Computed values

DFT (PBEsol) run on hexagonal Sn2RbAsBr2 [P-6m2] finished: volume = 31.1 Å3/atom
DFT (PBEsol) run on tetragonal ordered Mg0.25Zn0.75O [I-42m], +3% biaxial strain in the (001) plane finished: volume = 11.9 Å3/atom
PET-OMAD-S (machine-learned potential) run on TaNbN2 [P-6] finished: volume = 11.3 Å3/atom
r2SCAN meta-GGA run on TiWO5 [Pm], at 5 GPa finished: volume = 11.6 Å3/atom
DFT (PBEsol) run on cinnabar HgTe, at 0.5 GPa finished: volume = 29.5 Å3/atom [lab value: HgTe (F-43m) at ambient pressure: volume 33.70 Å³/atom (diffraction)]
Stillinger-Weber (force field) run on trigonal ordered CdS0.75Te0.25 [P3m1] finished: volume = 26.9 Å3/atom
DFT (PBEsol) run on trigonal magnesium tantalum sulfide Mg4Ta2S9 [P-3c1] finished: volume = 19.7 Å3/atom
DFT (PBEsol) run on ScInN2 [Cm], -3.6% uniaxial strain along [100] finished: volume = 11.8 Å3/atom
optB88-vdW run on rhombohedral ordered Sb2Se0.5Te2.5 [R-3m] finished: volume = 33.7 Å3/atom
CHGNet 0.3.0 (machine-learned potential) run on bcc In finished: volume = 28.1 Å3/atom [lab value: In (I4/mmm): volume 25.49 Å³/atom (diffraction)]
SevenNet-0 (machine-learned potential) run on rhombohedral MnCdSSe [R3m] finished: volume = 20.7 Å3/atom
DFT (PBE) run on NiCO3 [R-3c], spins ferromagnetic finished: volume = 9.2 Å3/atom [lab value: NiCO3 (R-3c): volume 8.98 Å³/atom (diffraction)]
DFT (PBE) run on antifluorite Na2O finished: volume = 14.7 Å3/atom [lab value: volume 14.25 Å³/atom (diffraction)]
PET-MAD-S 1.6 (machine-learned potential) run on cubic copper telluride Cu2Te [F-43m] finished: volume = 18.2 Å3/atom
GFN1-xTB (tight binding) run on rhombohedral PbSi4CGe4 [R3m] finished: volume = 21.7 Å3/atom
MACE-MPA-0 (machine-learned potential) run on Li2Na3Ag3Se4 [Cm] finished: volume = 24.2 Å3/atom
GFN1-xTB (tight binding) run on SiGe [P3m1], +3% biaxial strain in the (0001) plane finished: volume = 24.1 Å3/atom
DFT (PBE) run on LuNi6Zn6 [P6/mmm] finished: volume = 13.5 Å3/atom
r2SCAN meta-GGA run on orthorhombic ordered Sn0.5Si0.5O2 [Cmmm] finished: volume = 9.9 Å3/atom
PET-MAD-S 1.6 (machine-learned potential) run on tetragonal Pt-Cu-Hg compound Pt3Cu2Hg3 [P4mm], -1% biaxial strain in the (001) plane finished: volume = 16.7 Å3/atom
r2SCAN meta-GGA run on niggliite (SnPt) finished: volume = 20.3 Å3/atom [lab value: volume 19.91 Å³/atom (diffraction)]
PET-OMAD-S (machine-learned potential) run on monoclinic Nb2TaAsO10 [Pm] finished: volume = 13.3 Å3/atom
r2SCAN+rVV10 run on cubic Ni-Hg compound NiHg4 [Im-3m] finished: volume = 22.3 Å3/atom
optB88-vdW run on trigonal tin platinum telluride SnPt2Te6 [P-3m1] finished: volume = 28.8 Å3/atom
DFT (PBEsol) run on rhombohedral ordered PbHf0.5Ti0.5O3 [R3m] finished: volume = 13.2 Å3/atom
MACE-MPA-0 (machine-learned potential) run on A15 GaV3, at 16 GPa finished: volume = 12.3 Å3/atom
DFT (PBE) run on monoclinic ordered Ta0.5Nb2.5Mo3Al2 [C2], +2.4% biaxial strain in the (001) plane finished: volume = 16.9 Å3/atom
PET-OMat-S (machine-learned potential) run on tetragonal lanthanum indium arsenide LaInAs [I4_1md] finished: volume = 28.5 Å3/atom
DFT-LDA run on rhombohedral ordered Hg0.5Zn0.5Te [R3m] finished: volume = 30.3 Å3/atom
MACE-MPA-0 (machine-learned potential) run on Zr2CrSi6 [C222], -1.2% biaxial strain in the (100) plane finished: volume = 14.8 Å3/atom
DFT (PBE) run on trigonal SnCdNSb [P3m1] finished: volume = 25.7 Å3/atom
r2SCAN meta-GGA run on hexagonal Zn2PBr [P-6m2] finished: volume = 21.9 Å3/atom